First-principles data

At the HSE06 level, Al2GeSe (#122) shows a calculated band gap of 1.79 eV.

According to r2SCAN, the (10-10) 2H-AlCuO2 surface has a surface energy of 1.15 J/m².

According to r2SCAN, the (001) surface of Mo3Bi2 (I4/mmm) has a work function of 3.77 eV.

At the r2SCAN level, ordered Hg0.25Cd0.5Zn0.25Sb (#4) shows a bulk modulus of 45 GPa.

At the r2SCAN level, akimotoite (MgSiO3) (#148) shows an electronic permittivity by r2SCAN of 3.00. As measured, MgSiO3 (Pbca) has an electronic permittivity of 2.66 (along c, 60 K, polarised infrared reflectance).

According to Boltzmann equation in the hybrid HSE06, Al2GeTe (#122) (temperature: 300) has a mean lattice thermal conductivity in HSE06 at 300 K of 22.3 W/(m K), a lattice thermal conductivity in its worst direction at 300 K by the Boltzmann equation in HSE06 of 21.61 W/(m K), a ratio of the best direction's lattice thermal conductivity to the worst's at 300 K by the Boltzmann equation in HSE06 of 1.05, a mean width of the phonons, as a share of their frequency, at 300 K by the Boltzmann equation in HSE06 of 0.74 % and a share of the lattice thermal conductivity that is tunnelling between modes at 300 K by the Boltzmann equation in HSE06 of 0.66 %.

According to HSE06, on the structure from r2SCAN, CaO2 (#139) has an electronic permittivity in HSE06 of 3.02.

According to r2SCAN, RuVO4 (P21) has a net magnetic moment of 0.00 μB per atom.

According to r2SCAN, orthorhombic SnTi3 has a density of 6.04 g/cm³, an energy above competing phases of -43 meV/atom, a cohesive energy of 4.67 eV/atom and a states at Fermi level of 0.55 per eV per atom. When SnTi3 (P63/mmc) is measured, the density is 6 g/cm³.

At the r2SCAN level, Al3Ru (#139) shows a density of 5.33 g/cm³, an energy above competing phases of 161 meV/atom, a cohesive energy of 4.71 eV/atom and a states at Fermi level of 0.38 per eV per atom.

At the Boltzmann equation in r2SCAN+U level, HfW3O8 (P3m1) (temperature: 300, grain: 50) shows a mean lattice thermal conductivity at 300 K by the Boltzmann equation in r2SCAN+U of 15.51 W/(m K), a lattice thermal conductivity in its worst direction at 300 K by the Boltzmann equation in r2SCAN+U of 12.03 W/(m K), a ratio of the best direction's lattice thermal conductivity to the worst's at 300 K by the Boltzmann equation in r2SCAN+U of 1.43, a mean width of the phonons, as a share of their frequency, at 300 K by the Boltzmann equation in r2SCAN+U of 0.77 %, a share of the lattice thermal conductivity that is tunnelling between modes at 300 K by the Boltzmann equation in r2SCAN+U of 1.27 % and a mean lattice thermal conductivity in r2SCAN+U at 300 K in grains of 50 nm of 6.3 W/(m K).

At the r2SCAN+U with independent particles and r2SCAN+U's gap level, TcMoLaSrO6 (#7) shows a spread of the onset of absorption between polarisations of 0.05 eV, an electronic permittivity by independent particles of 6.32, an absorption coefficient at 589 nm of 14.55 per μm and a limiting solar efficiency of a film 30 nm thick of 11.3 %.

At the r2SCAN level, anti-ThCr2Si2-type BiLa2O2 shows a least plasma energy over polarisations of 0.16 eV, a ratio of the second-greatest to the greatest of the three principal plasma energies of 1, a share of sunlight that a flat surface absorbs of 52 %, a transmittance of daylight through a film 10 nm thick of 92 %, a plasmonic quality −ε1/ε2 at 633 nm of 0.00 and a reflectance at 633 nm of 39 %.

According to phonons alone in PBEsol, with the spins held in order, at 300 K, CuCo3 (#221) has a phonon-limited resistivity at 300 K of 3.24 μΩ cm and a phonon-limited mean free path of electrons at 300 K of 41.1 nm.

At the r2SCAN level, Ni3CoSi8 (#166) shows a shear modulus of 78 GPa and a Young's modulus of 203 GPa.

According to r2SCAN, In4ON3 (#121) (spin-orbit: if heavy) has a phonon-limited resistivity at 300 K along the best direction in r2SCAN, with any correction for spin-orbit coupling of 19.16 μΩ cm, a ratio of the highest to the lowest resistivity by direction in r2SCAN, with any correction for spin-orbit coupling of 1.24, a phonon-limited resistivity at 77 K by Ziman's formula in r2SCAN, with any correction for spin-orbit coupling of 2.15 μΩ cm, a rise of the phonon-limited resistivity with temperature at 300 K in r2SCAN, with any correction for spin-orbit coupling of 0.437 % per K, a Drude lifetime of the electrons at 300 K of 22.3 fs and a plasma energy in r2SCAN of 3.27 eV.

At the r2SCAN level, Mn2TaB4 (#71) shows a volume of 8.8 Å³ per atom.

According to r2SCAN, Mo2TaY5O16 (#13) has a formation energy of -3.27 eV per atom.

At the HSE06 level, NbBO4 (I41/amd) (temperature: 300) shows a lattice thermal conductivity along c at 300 K by the Boltzmann equation in HSE06 of 49.71 W/(m K).

At the Boltzmann equation in the hybrid HSE06 level, Mo2MgO7 (#14) (temperature: 300) shows a mean lattice thermal conductivity at 300 K by the Boltzmann equation in HSE06 of 1.33 W/(m K), a lattice thermal conductivity in its worst direction at 300 K by the Boltzmann equation in HSE06 of 0.79 W/(m K), a ratio of the best direction's lattice thermal conductivity to the worst's at 300 K by the Boltzmann equation in HSE06 of 2.17, a mean width of the phonons, as a share of their frequency, at 300 K by the Boltzmann equation in HSE06 of 5.71 % and a share of the lattice thermal conductivity that is tunnelling between modes at 300 K by the Boltzmann equation in HSE06 of 36.11 %.

According to r2SCAN, at 300 K with vibrations, SnCo2Hf2Sb (#115) has a volume at 300 K with vibrations by r2SCAN of 18.69 Å³ per atom.

At the PBEsol level, Zr3O2 (#38) shows a bulk modulus of 159 GPa.

At the the Boltzmann equation for a metal (r2SCAN, scaled by Ziman's formula, with PBEsol's spin-orbit correction) level, Hf2ZnSi2As2 (P-4m2) (spin-orbit: if heavy) shows a phonon-limited resistivity at 77 K by Ziman's formula in r2SCAN, with any correction for spin-orbit coupling of 2.34 μΩ cm.

According to r2SCAN, TaO(AsO4) (C2) (remark: without LO-TO splitting) has a highest zone-center phonon frequency of 1010 cm⁻¹.